formula; symmetry; case; method; result; measured
Mo₃Ta₅; P4/mmm; -; PBEsol; atomic volume 17 Å³/atom; -
Mo₂RhAl; P4/mmm; using the Mo₂RhCo cell parameters; PBEsol; "average DOS within approximately ±0.2 eV of the Fermi level 0.648 states/eV per atom; average band velocity magnitude at EF 3.005 10⁵ m/s; modulus of rigidity (Hill average) 118.5 GPa; Hill-averaged Young's modulus 317.2 GPa; second-order elastic constant C11 575.8 GPa; second-order elastic constant C12 159.6 GPa"; -
RbZnP; P6̄m2; -; BEEF-vdW; me* 0.11 m_e; -
MnCuS2; R-3m; -; MVS; magnetic moment per atom 0.9 μB per atom; -
Ta₆WSi; Pm3̄; -; HSE06; "Poisson's ratio (Hill) 0.306; aggregate compressional wave velocity VP 4.705 km s⁻¹; aggregate shear-wave velocity VS 2.486 km s⁻¹; Debye temperature from elastic constants 320.4 K"; -
Sn₂TiO₄; P4₂/mbc; -; vdW-DF3-opt2; calculated smallest valence-to-conduction band gap at the same k-point 1.217 eV; band gap = 1.5 eV (powder, surface photovoltage spectroscopy)
krypton; Im3̄m; -; HSE06+D3; "theoretical density 2.465 g/cc; average nearest-neighbour interatomic distance 4.186 Å; cell length a 4.833 Å; mean Kr-site bond distance (CN = 8) 4.186 Å"; Kr (solid, Fm-3m): density = 3.09 g/cm³ (solidified gas)
Hf₂GeSiO₈; I4̄; -; PBEsol; me* 1.21 m_e; -